{"compound": "PdNi6Cu2Sn3", "space_group": "P-3m1", "system": "at 6 GPa", "method": "DFT (PBE)", "computed band gap Eg [eV]": 0.0}
{"compound": "Hf2 O12 Si2 Sn1 Zr1", "space_group": "C2, #5", "system": "-2% uniaxial strain along [010]", "method": "DFT (PBE)", "computed band gap Eg [eV]": 4.0}
{"compound": "Al2 Ir1", "space_group": "P4/mmm, #123", "system": "+1% biaxial strain in the (001) plane", "method": "DFT (PBE)", "computed band gap Eg [eV]": 0.0}
{"compound": "Bi3 In3 Sb1 Tl1", "space_group": "Amm2, #38", "system": "+3% biaxial strain in the (001) plane, other dimensions held", "method": "DFT (LDA)", "computed band gap Eg [eV]": 0.0}
{"compound": "La3Ag3Si2Ge", "space_group": "P-6", "system": "+1% biaxial strain in the (0001) plane, other dimensions held", "method": "DFT (PBEsol)", "computed band gap Eg [eV]": 0.0}
{"compound": "Br1 Cl3 Zn2", "space_group": "P-6m2, #187", "method": "DFT (PBEsol)", "computed band gap Eg [eV]": 0.8}
{"compound": "pyrochlore Pb2Ta2O7", "space_group": "Fd-3m", "system": "at 12 GPa", "method": "hybrid DFT (HSE06)", "computed band gap Eg [eV]": 2.4}
{"compound": "Rb2 Se5", "space_group": "P212121, #19", "system": "on the lattice of Cs2Se5", "method": "HSE06@PBE", "computed band gap Eg [eV]": 1.8}
{"compound": "cubic STO", "space_group": "Pm-3m, #221", "method": "hybrid DFT (HSE06)", "computed band gap Eg [eV]": 3.2, "lab value": "band gap = 3.2 eV (powder, photoelectrochemical photocurrent spectrum)"}
{"compound": "Sc5InN6", "space_group": "P2/m", "method": "PBEsol0", "computed band gap Eg [eV]": 2.2}
{"compound": "O5 Ti1 W1", "space_group": "Pm, #6", "method": "r2SCAN+rVV10", "computed band gap Eg [eV]": 1.7}
{"compound": "Cr1 F6 Nb1", "space_group": "I4/mmm, #139", "system": "+1.5% biaxial strain in the (001) plane", "method": "PBE+U", "computed band gap Eg [eV]": 0.3}
{"compound": "cubic CsSnBr3", "space_group": "Pm-3m", "method": "r2SCAN+D3(BJ)", "computed band gap Eg [eV]": 0.6}
{"compound": "RuRhAl", "space_group": "I4mm", "system": "on the lattice of RuCuAl", "method": "DFT (PBEsol)", "computed band gap Eg [eV]": 0.0}
{"compound": "F12 Ga1 Rb4 V1", "space_group": "P-3m1, #164", "system": "+1.5% uniaxial strain along [0001]", "method": "DFT (PBE)", "computed band gap Eg [eV]": 1.2}
{"compound": "Br3 Rb1 V1", "space_group": "P63/mmc, #194", "method": "DFT (PBE)", "computed band gap Eg [eV]": 0.7}
{"compound": "NiAs-type CrSb", "space_group": "P63/mmc", "system": "started as P63/mmc", "method": "DFT (r2SCAN)", "computed band gap Eg [eV]": 0.0, "lab value": "band gap = 0 eV (a metal, no gap)"}
{"compound": "kyanite (Al2SiO5)", "method": "DFT (r2SCAN)", "computed band gap Eg [eV]": 6.6, "lab value": "band gap = 9.4 eV (kyanite, 300 K, normal-incidence specular reflectance)"}
{"compound": "cubic perovskite BiAlO3", "space_group": "Pm-3m", "system": "started as R-3m", "method": "HSE06@PBE", "computed band gap Eg [eV]": 3.0}
{"compound": "PdNi3", "space_group": "Cmmm", "system": "+0.5% uniaxial strain along [001]", "method": "DFT (PBE)", "computed band gap Eg [eV]": 0.0}
{"compound": "silica (SiO2)", "space_group": "Fddd, #70", "method": "r2SCAN+D3(BJ)", "computed band gap Eg [eV]": 6.3, "lab value": "SiO2 (phase not stated): band gap = 9.0 eV (300 K)"}
{"compound": "Au1 Ni2 Sn1", "space_group": "P4/mmm, #123", "system": "+1.2% biaxial strain in the (001) plane", "method": "DFT (PBE)", "computed band gap Eg [eV]": 0.0}
{"compound": "Ag2CO3", "space_group": "P21/m", "method": "HSE06@PBE", "computed band gap Eg [eV]": 1.8, "lab value": "band gap = 2.5 eV (monoclinic)"}
{"compound": "barium fluoride (BaF2)", "space_group": "P-62m, #189", "method": "HSE06@PBE", "computed band gap Eg [eV]": 8.6, "lab value": "BaF2 (Fm-3m): band gap = 10.6 eV (probably a direct gap, at 298 K, by two-photon absorption)"}